Within r2SCAN+D3(BJ)-ATM, 3R-gallium(II) selenide (biaxial ε_∥ = +3%, (0001) plane) (remark: without LO-TO splitting) is found to have a top optical phonon of 298 cm⁻¹. In the lab, unstrained GaSe (γ, R3m) shows a highest zone-centre phonon of 307.4 cm⁻¹ (single crystal, 298 K, A1 mode, Raman scattering). Within DFT-LDA, Cs₃BrI₂ in P4/mmm, no. 123 (biaxial ε_∥ = +1%, (001) plane) (remark: without LO-TO splitting) is found to have a top optical phonon of 96 cm⁻¹. Within DFT (PBEsol), hafnia (HfO₂) in P4₂/nmc, no. 137 (biaxial ε_∥ = +3%, (001) plane) (remark: without LO-TO splitting) is found to have a top optical phonon of 645 cm⁻¹. When unstrained HfO2 (P21/c) is measured, the highest zone-centre phonon is 773 cm⁻¹ (Raman scattering). BaSrHfNbO₆ in Pmmm, no. 47 was studied in vdW-DF2 (remark: without LO-TO splitting), where its top optical phonon equals 703 cm⁻¹.